Q: What does EV93 give for Ag at the Cd position (Ag_Cd) in Cu2CdGeS2Te2 in C2 (1 out of 4)?
A: The calculated widest gap near the Fermi level is 0.509 eV and the calculated gap between filled and empty levels is 0.000 eV.

Q: What does r²SCAN give for Cd at the Bi position (Cd_Bi) in Y4Bi3 in I-43d (1 out of 12)?
A: The lattice constant a is 9.373 Å, the mean distance from the doped site to its 8 nearest neighbours is 3.196 Å and the change in volume per atom is -0.126 %.

Q: What does r2SCAN+D4 give for a neutral In-on-Te antisite (site 2 of 2) in In8Te2Se3S3 in Pm (32-atom cell, from the pure elements) (remark: doubtful: it includes the strain energy of another functional's geometry)?
A: The formation energy is 2.36 eV.

Q: What does PET-MAD-S 1.6 (machine-learned potential) give for CsSnF3 in Pnma?
A: The volume is 22.0 Å³/atom.
Experiment gives CsSnF3 (P21/c) a volume of 22.72 Å³/atom (296 K, diffraction).

Task: estimate the HSE result for a TiBi2(101) slab in I4/mcm (film thickness 8.9 Å).
Answer: calculated band gap 0.00 eV

Task: estimate the HSE result for the (010) surface of SnSi3C in Imm2 (5.6 Å film).
Answer: calculated band gap 0.00 eV

Task: estimate the SG4 result for a neutral Au vacancy (Vac_Au) in V2NiAu in P4/mmm (supercell of 32 atoms).
Answer: density of states within about 0.4 eV of the Fermi level 1.100 states/eV per atom

Task: estimate the r²SCAN result for a (001) surface slab of Ba2Sr2Zn (roughly 13 angstroms thick, using the ordered phase's crystallographic axes, outermost strontium atoms replaced by europium).
Answer: work function 2.71 eV

Q: What does PET-OMat-S (machine-learned potential) give for a Pd4Au3Sn2(010) slab in C2/m (film thickness 8.3 Å)?
A: The surface energy is 0.94 J/m2.

Q: What does HSE give for a neutral native Mn interstitial (Mn_i) in manganese thiochromite in P-1 (supercell of 28 atoms) (remark: doubtful: the moment doesn't fit the electron count, so bands are partly filled on this k-mesh)?
A: The calculated widest gap near the Fermi level is 0.669 eV, the calculated gap between filled and empty levels is 0.000 eV, the net spin moment of the cell is 3.5 μB and the largest spin moment on one atom is 4.301 μB.

Q: What does HSE give for Zr2Ir6B in Fm-3m?
A: The volume is 14.5 Å³/atom.

Task: estimate the SOGGA11 result for a neutral O vacancy in KGeO6I in P312 (27-atom cell, from the pure elements).
Answer: formation energy 1.43 eV

Q: What does GGA-PBEsol give for a neutral Ti-on-Pd antisite (Ti_Pd) (site 3 of 5) in TiPd14Sn in P4/mmm (supercell of 32 atoms)?
A: The density of states within about 0.4 eV of the Fermi level is 0.885 states/eV per atom.

Q: What does HISS+SOC give for a K2NaSbO4(100) slab in I-4 (film thickness 15.3 Å)?
A: The ionization potential is 7.88 eV.

Task: estimate the HSE result for the (11-20) surface of HgZn2S2Se in P3m1 (4.0 Å film).
Answer: ionization potential 6.47 eV

Task: estimate the HSE result for an InGaS2(010) slab in P2_1/m (film thickness 5.5 Å).
Answer: calculated smallest direct gap 2.345 eV